DFT results

Within DFT-r2SCAN, NbRhSn (F-43m) (+0.75% uniaxial strain along [111]) is found to have a lattice constant a of 6.174 Å, a density of 8.877 g/cm³, a mean distance to the nearest neighbour of 2.669 Å, a shortest distance from Rh to its first shell of neighbours of 2.667 Å, a longest distance from Rh to its first shell of neighbours of 2.692 Å and a mean transverse strain of -0.232 %. In experiments on unstrained NbRhSn (AgAsMg type, F-43m), the density is 9.06 g/cm³ (powder, X-ray density). In experiments on unstrained NbRhSn (MgAgAs type, F-43m), a = 6.132 Å.
Within DFT-r2SCAN, Pt2Mo-type MoNi2 (-1.5% isotropic strain within the (001) plane) is found to have a lattice constant a of 2.557 Å, a lattice constant b of 3.580 Å, a lattice constant c of 7.732 Å, a density of 10.01 g/cm³, a mean distance to the nearest neighbour of 2.531 Å and a shortest distance from Mo to its first shell of neighbours of 2.550 Å.
Within DFT-r2SCAN, molybdenum diarsenide (MoAs2) (C2/m) (uniaxial [001] strain of +4.5%) is found to have a lattice constant a of 9.098 Å, a lattice constant b of 3.290 Å, a lattice constant c of 8.086 Å, a density of 7.845 g/cm³, a mean distance to the nearest neighbour of 2.537 Å and a shortest distance from Mo to its first shell of neighbours of 2.584 Å. When MoAs2 (monoclinic OsGe2-type, C2/m) is measured, a = 9.062, b = 3.296, c = 7.715 Å (C12/m1 setting, powder XRD, on the paper's own axes).
Within DFT-PBEsol, Ag2CdSiSe2Te2 (Fmm2) is found to have a lattice constant a of 8.436 Å, a lattice constant b of 8.682 Å, a lattice constant c of 12.09 Å, a density of 5.772 g/cm³ and a mean distance to the nearest neighbour of 2.489 Å.
Within DFT-r2SCAN, MgZnTe2 (P-4m2) (+1.2% uniaxial strain along [001]) is found to have a lattice constant a of 4.412 Å, a lattice constant c of 6.413 Å, a density of 4.589 g/cm³, a mean distance to the nearest neighbour of 2.700 Å, a shortest distance from Te to its first shell of neighbours of 2.673 Å and a longest distance from Te to its first shell of neighbours of 2.783 Å.
Within DFT-r2SCAN, vanadium disilicide (VSi2) (Fddd) (-0.5% isotropic strain within the (100) plane) is found to have a lattice constant a of 4.515 Å, a lattice constant b of 7.920 Å, a lattice constant c of 8.323 Å, a density of 4.781 g/cm³, a mean distance to the nearest neighbour of 2.446 Å and a shortest distance from V to its first shell of neighbours of 2.470 Å. Experiment gives unstrained VSi2 (hexagonal, P6222) a density of 4.5 g/cm³.
Within DFT-r2SCAN, LiBeP (R-3m) is found to have a lattice constant a of 3.749 Å, a lattice constant c of 19.68 Å, a density of 1.952 g/cm³ and a mean distance to the nearest neighbour of 2.293 Å. As measured, LiBeP (anti-PbFCl type, P4/nmm) has a density of 1.98 g/cm³.
Within DFT-r2SCAN, TiSn3S7Se (R3m) is found to have a lattice constant a of 7.454 Å, a lattice constant c of 17.48 Å, a density of 4.190 g/cm³ and a mean distance to the nearest neighbour of 2.523 Å.
Within DFT-r2SCAN, silver indium diselenide (AgInSe2) (R-3m) (-0.75% isotropic strain within the (11-20) plane) is found to have a lattice constant a of 3.948 Å, a lattice constant c of 19.75 Å, a density of 7.064 g/cm³, a mean distance to the nearest neighbour of 2.785 Å, a shortest distance from Se to its first shell of neighbours of 2.764 Å and a longest distance from Se to its first shell of neighbours of 2.862 Å. Measurements on AgInSe2 (α-NaFeO2 type, R-3m) find a = 3.947, c = 19.884 Å (300 K, metastable high-pressure phase at 1 bar). Measurements on unstrained AgInSe2 (chalcopyrite, I-42d) find a density of 5.81 g/cm³ (X-ray).
Within DFT-HSE06, HfTi2GeO8 (Imm2) is found to have a lattice constant a of 6.465 Å, a lattice constant b of 6.542 Å, a lattice constant c of 6.007 Å, a density of 6.206 g/cm³ and a mean distance to the nearest neighbour of 1.922 Å.
Ba2SrO3 (Immm) was studied in DFT-HSE06, where its lattice constant a equals 3.811 Å, its lattice constant b equals 5.411 Å, its lattice constant c equals 11.53 Å, its density equals 5.729 g/cm³ and its mean distance to the nearest neighbour equals 2.654 Å.
Within DFT-HSE06, gallium orthophosphate (GaPO4) (I-4) is found to have a lattice constant a of 4.988 Å, a lattice constant c of 7.450 Å, a density of 2.951 g/cm³, a mean distance to the nearest neighbour of 1.575 Å, a shortest distance from Ga to its first shell of neighbours of 1.819 Å and a longest distance from Ga to its first shell of neighbours of 1.819 Å. Experimentally, GaPO4 (trigonal, P3121) has a density of 3.567 g/cm³.